First-principles data

Within revPBE, hcp Tl is found to have a rigidity modulus μ of the isotropic aggregate of 5.35 GPa, a tensile modulus (isotropic) of 14.9 GPa, an isotropic Poisson's ratio of 0.388, an elastic stiffness constant C11 of 26.3 GPa, an elastic stiffness constant C12 of 19.9 GPa and an elastic stiffness constant C13 of 17.3 GPa. When it is measured, the shear modulus is 2.8 GPa (hexagonal), the Young's modulus is 7.9 GPa (hcp, 298 K), the Poisson's ratio is 0.45 (α-Tl, hcp), the C11 is 40.8 GPa (single crystal, 300 K, ultrasonic pulse-echo), the C12 is 35.4 GPa (single crystal, 300 K) and the C13 is 29 GPa (single crystal, 300 K, ultrasonic pulse-echo).
Within revTPSS, rock-salt RbF [Fm-3m] is found to have a lattice parameter a of 5.705 angstrom. When it is measured, a = 5.63 Å (NaCl structure, x-ray diffraction).
Within BEEF-vdW, CdI2-type CoBr₂ is found to have a mean atomic volume of 27 Å3/atom.
Within HSE06+D3, C15 ZrCr2 [Fd-3m] is found to have an E_f of 0.2 eV/atom.